DFT-HSE06 run on Li2SnF6 [P-31m], +0.5% uniaxial strain along [11-20] finished: calculated band gap = 7.34 eV
DFT-PBEsol run on ordered Na0.5Li0.5Ta0.5Nb0.5O3 [#146] finished: formation energy = -2.64 eV per atom
r2SCAN+SOC run on CuInTe2 (copper indium telluride) [#166] finished: density of states within about 0.2 eV of the Fermi level = 0.555 states/eV per atom, mean Fermi velocity = 5.804 10⁵ m/s
DFT-PBEsol run on cubic perovskite rubidium germanium bromide (remark: doubtful) finished: volume = 32.0 Å³ per atom; vs lab value: RbGeBr3 (Pna21): volume 34.80 Å³/atom (diffraction)
DFT-PBE run on Al3Pt [#123] (remark: doubtful) finished: mean Fermi velocity = 7.810 10⁵ m/s
HSE06@PBE run on ZrSiO4 (zirconium silicate) [#216] finished: calculated band gap = 6.46 eV; vs lab value: ZrSiO4 (I41/amd): band gap 7.1 eV (estimate from synchrotron-excited luminescence spectra)
PET-OMAD-S (machine-learned potential) run on GaN4Sb3 [#215] finished: volume = 16.5 Å³ per atom
DFT-PBE run on CGeSn2 [#115] finished: density of states within about 0.2 eV of the Fermi level = 0.185 states/eV per atom, mean Fermi velocity = 3.835 10⁵ m/s